DFT results

trigonal SrYSnSb₃ [P3m1]; DFT-r2SCAN; ρ 5.62 g/cc; energy above the convex hull of competing phases 49 meV/atom; cohesive energy (E_coh) 3.63 eV atom⁻¹; density of states at the Fermi level 0.21 per eV per atom
orthorhombic Mn₂Fe₂AlB₄ [Immm], u: 6.8, double counting: fixed, bands: r2scan, kelvin: 600; r2SCAN+DMFT at 600 K with U = 6.8 eV and a fixed double counting, paramagnetic; computed paramagnetic-phase band gap from dynamical mean-field theory 0.0 eV; maximum single-axis long-lived local moment of the paramagnetic phase from DMFT 0.89 μ_B; largest DMFT instantaneous local moment m_inst along the spin quantisation axis 1.87 μ_B
rhombohedral Fe₄PS₇ [R3]; DFT-r2SCAN; ρ 4.96 g/cc; energy above the convex hull of competing phases 58 meV/atom; cohesive energy (E_coh) 4.02 eV atom⁻¹
tetragonal Y₃AlN₄ [I4/mmm]; DFT-r2SCAN; formation enthalpy -1.56 eV atom⁻¹
orthorhombic Nb₁₂CrGa₅C₆ [Amm2]; DFT-r2SCAN; volume 14.5 A^3/atom
trigonal manganous sulfide [P3̄m1]; r2SCAN+rVV10; largest atomic magnetic moment 4.16 μ_B; saturation magnetic polarisation Js 0.00 T; energy gain of the FM state over the most stable alternative spin configuration -158 meV per magnetic atom [observed: MnS (Fm-3m): ordered moment = 4.54 μB (for Mn, at 4.2 K, by neutron diffraction)]
hexagonal Sc₂MnCo₃ (101̄0) [P6₃/mmc]; r2SCAN+rVV10; electron work function 3.43 eV
trigonal Ti₆Cr₆Ge₃SiSb₂ [P31m]; PBEsol+DMFT at 600 K with a fixed double counting, paramagnetic; computed paramagnetic-phase band gap from dynamical mean-field theory 0.0 eV; DMFT instantaneous local magnetic moment 2.94 μ_B; long-time local moment from DMFT 2.28 μ_B